compound; symmetry; method; remark; formation enthalpy [eV atom⁻¹]; observed
ClCsF₂; R3̄m; hybrid DFT (HSE06); doubtful: it relaxed to a cell whose proportions differ from the given one's by over 8%; -1.72; -
ordered In₀.₅Ga₀.₅N; P3̄m1; RPA@r2SCAN; doubtful: it includes the strain energy of another functional's geometry; -0.05; -
TiVGe2Si2; F222; DFT (PBEsol); -; -0.47; -
AuCl₆CuK₂; I4/mmm; DFT (LDA); -; -1.23; -
BaCrO₆SnSr; F4̄3m; DFT (PBEsol); -; -2.36; -
AsKSr; P4/nmm; AM05; -; -0.83; -
AgIn6Sn; P4/mmm; MS0; doubtful: it includes the strain energy of another functional's geometry; 0.03; -
AuSeTl; P4/nmm; rev-vdW-DF2; -; -0.08; -
Cd3InTa2Pd18; I4mm; r2SCAN+SOC; doubtful: it includes the strain energy of another functional's geometry; -0.43; -
GaGdRh; P6̄2m; DFT (r2SCAN); -; -0.87; -
AuCuIn₂O₂Se₂; P4̄m2; revTPSS; doubtful: it includes the strain energy of another functional's geometry; -0.56; -
AuGaSeTe; P6̄m2; r2SCAN+D3(BJ); -; -0.11; -
copper indium telluride; Pm; HSE06+D3(BJ); doubtful: it includes the strain energy of another functional's geometry; -0.19; CuInTe2 (I-42d): formation enthalpy = -107.1 kJ/mol
VNb3Mo3Al; R3; MACE-MPA-0 (machine-learned potential); -; -0.12; -
BaP₂SrZn; Cmc2₁; DFT (PBEsol); -; -0.96; -
AlV₅Zn₂; I4/mmm; DFT (LDA); doubtful: it includes the strain energy of another functional's geometry; -0.05; -
Ir₂Si; P6̄2m; MS-B86bl; -; -0.26; -
Sc6Zn6SnGe2; C2/m; vdW-DF-cx; doubtful: it includes the strain energy of another functional's geometry; -0.47; -
Cu₂LaNi₂Y; P3̄m1; PET-OMat-S (machine-learned potential); -; -0.30; -
Cu2FeSnS4; Fmm2; rSCAN; doubtful: it includes the strain energy of another functional's geometry; -0.48; Cu2FeSnS4 (I-42m): formation enthalpy = -417.3 kJ/mol (298.15 K, calorimetry of reaction from binary sulfides)
palladium silicide; P6₃/mmc; DFT (r2SCAN); -; -0.48; Pd2Si (P-62m): formation enthalpy = -240 kJ/mol (298 K)
Al₃Ni₂Ru; P3̄m1; DFT (r2SCAN); -; -0.69; -
CrCu₅P; P4/mmm; MACE-MPA-0 (machine-learned potential); not the ground state; 0.15; -
Mn2GeSe4; I-42m; DFT (PBEsol); -; -0.28; -
La2Ru2SnSi; P4mm; DFT (r2SCAN); -; -0.69; -
Ba₅Hf₄S₁₃; I4/mmm; DFT (PBEsol); -; -1.92; -
CuSe₄V₂; C2/m; DFT (r2SCAN); -; -0.66; -
B₂La₂N₂PdRh; P4̄m2; hybrid DFT (HSE06); -; -1.17; -
GeH₆Hg; Fm3̄m; RPA@r2SCAN; doubtful: it includes the strain energy of another functional's geometry; 0.56; -
Ru6Pd5Ni; Immm; PET-OMat-S (machine-learned potential); -; 0.26; -
BiO₃Ti; Pm3̄m; DFT (r2SCAN); -; -2.12; -
CaInCl3; R3m; DFT (r2SCAN); -; -2.01; -